DFT results

crystal  symmetry  system  functional  remark  result  expt.
orthorhombic Ge₂CSe₆  C222  -  GGA-PBE  -  energy of formation 0.3 eV/atom  -
Li3CuF6  Pna21  -  SevenNet-0 (machine-learned potential)  -  energy of formation -2.3 eV/atom  -
hexagonal LaY  P-6m2  under 8 GPa  LDA  -  lowest optical phonon at the zone centre (negative if imaginary) 43.69 cm⁻¹  -
Sc3SnGe  Pm-3m  -  PET-OMat-S (machine-learned potential)  -  energy of formation -0.4 eV/atom  -
trigonal Hf₂ZrSe₄Te₂  P3m1  -  WC  -  calculated band gap 0.0 eV  -
monoclinic ordered In₁.₅Al₀.₅O₃  Cm  -  GGA-PBEsol  -  density 6.384 g/cm³; mean distance to the nearest neighbour 1.994 Å; lattice constant a 11.75 Å; lattice constant b 3.198 Å; lattice constant c 6.677 Å; β of the conventional cell 104.2 °  -
hexagonal CuInS₂  P6₃/mmc  -  GGA-PBEsol  without LO-TO splitting  top optical phonon 445 cm-1  CuInS2 (I-42d): highest zone-centre phonon 328 cm⁻¹ (infrared spectroscopy)
rhombohedral RhNi  R-3m  -  GGA-PBE  -  net moment 0.5 μB/atom  -
monoclinic Sn₃Si₂GeO₁₂  P2  under 2.5 GPa  GGA-PBE  -  lattice constant a 5.848 Å; lattice constant b 5.149 Å; lattice constant c 8.372 Å; density 4.491 g/cm³; mean distance to the nearest neighbour 1.749 Å  -
trigonal ordered NbS₀.₂₅Se₁.₇₅  P3m1  -3% equibiaxial strain in (0001)  PBE+D3(BJ)  -  strain normal to the (0001) plane 1.147 %  -
monoclinic NbP₂  C2/m  -  SevenNet-0 (machine-learned potential)  -  energy of formation -0.7 eV/atom  -
ScAgC2  P4/nmm  at 2 GPa  GGA-PBE  -  density of states within about 0.2 eV of the Fermi level 0.210 states/eV per atom  -
orthorhombic Hg₃SSeTe  Imm2  -  r²SCAN  -  energy of formation -0.2 eV/atom  -
trigonal MoPtS₄  P-3m1  ε_[0001] = -1%, uniaxial  PBE+D3(BJ)  -  density of states within about 0.4 eV of the Fermi level 0.356 states/eV per atom; energy relative to the unstrained cell 0.378 meV/atom; uniaxial stress, positive in tension -0.594 GPa  -
hexagonal TiMoN₂  P-6m2  -1% equibiaxial strain in (0001)  CHGNet 0.3.0 (machine-learned potential)  -  energy relative to the unstrained cell 2.588 meV/atom; mean in-plane stress, positive in tension -4.733 GPa  -
monoclinic GaAlO₃  Cm  (001) plane strained biaxially by +2%, remaining dimensions unchanged  PBE+D3(BJ)  doubtful  hole mass (harmonic mean over directions) 4.568 m_e  -
orthorhombic VTi₃Si₄  Pmmm  +0.5% equibiaxial strain in (001)  MACE-MPA-0 (machine-learned potential)  -  volume 14 Å³/atom  -
trigonal ordered Zr₀.₇₅Ti₀.₂₅SSe  P3m1  -  GLLB-SC  -  hole mass (harmonic mean over directions) 0.349 m_e  -
zinc-blende HgSe  F-43m  -  GGA-PBEsol  -  bulk modulus 51 GPa  bulk modulus 50 GPa
MnRuPt3Ni3  P4mm  +2% biaxial strain in the (001) plane  GGA-PBE  -  strain normal to the (001) plane -2.479 %  -
rhombohedral PtNi₃Al₄  R3  under 1.5 GPa  GGA-PBEsol  -  lattice constant a 6.564 Å; lattice constant c 8.083 Å; density 7.912 g/cm³; mean distance to the nearest neighbour 2.416 Å; shortest distance from Pt to its first shell of neighbours 2.480 Å; longest distance from Pt to its first shell of neighbours 2.873 Å  -
monoclinic Cs₃BrI₂  C2/m  -  GGA-PBEsol  -  volume 43 Å³/atom  -
ZrTa3Si4  Pm  -  LAK  -  density of states within about 0.2 eV of the Fermi level 0.450 states/eV per atom  -
Ni3Sb  Pmmn  -  GGA-PBE  -  density of states within about 0.2 eV of the Fermi level 0.720 states/eV per atom  -